Calculated properties

HfBaSiCl (No. 160) / PBE / electronic density of states near the Fermi level (within about 0.2 eV): 0.537 states/eV per atom / average Fermi velocity: 3.974 10⁵ m/s
VFeO<sub>4</sub> (No. 65) / PBE / electronic density of states near the Fermi level (within about 0.2 eV): 0.660 states/eV per atom / spin polarization near the Fermi level: -69.41 % / maximum local spin moment: 1.296 μB; vs experiment: VFeO4 (P-1): ordered moment = 4.51 μB (for Fe, the largest of three sites, along the ellipse's major axis, at 2 K, by neutron diffraction)
SnGaMo<sub>3</sub>Zr<sub>3</sub> (No. 146), 12 GPa / PBEsol / electronic density of states near the Fermi level (within about 0.2 eV): 1.040 states/eV per atom
Ag (Fm-3m), +1% uniaxial strain along [001] / r2SCAN / electronic density of states near the Fermi level (within about 0.2 eV): 0.262 states/eV per atom / average Fermi velocity: 14.63 10⁵ m/s
rock-salt VN (Fm-3m) / PBE / electronic density of states near the Fermi level (within about 0.2 eV): 0.806 states/eV per atom
BiCoO3 (R3c) / vdW-DF-C09 (remark: doubtful) / electronic density of states near the Fermi level (within about 0.2 eV): 0.354 states/eV per atom
alpha-MoSi2 (I4/mmm) / r2SCAN / electronic density of states near the Fermi level (within about 0.2 eV): 0.071 states/eV per atom
InCuAg (No. 160) / PBEsol (remark: doubtful) / electronic density of states near the Fermi level (within about 0.2 eV): 0.315 states/eV per atom
TiKPCl (No. 160) / TPSS (remark: doubtful) / electronic density of states near the Fermi level (within about 0.2 eV): 0.396 states/eV per atom / spin polarization near the Fermi level: 95.86 %
LiFeP (P4/nmm), -1.5% uniaxial strain along [001] / LDA / electronic density of states near the Fermi level (within about 0.2 eV): 0.506 states/eV per atom / strain energy: 1.195 meV atom⁻¹ / stress along the uniaxial loading direction (positive for tension): -1.785 GPa
Co<sub>3</sub>Ti<sub>3</sub>GeSi<sub>2</sub> (No. 174), -1.2% strain applied along the [1-100] axis / revTPSS / electronic density of states near the Fermi level (within about 0.2 eV): 0.686 states/eV per atom
CdAg<sub>2</sub> (No. 139), (001) biaxial strain, ε<sub>∥</sub> = +1.5%, ε<sub>⊥</sub> = 0 / vdW-DF-cx / electronic density of states near the Fermi level (within about 0.2 eV): 0.289 states/eV per atom / strain energy: 5.005 meV atom⁻¹ / average in-plane stress (σ<sub>xx</sub> + σ<sub>yy</sub>)/2 (tensile > 0): 2.862 GPa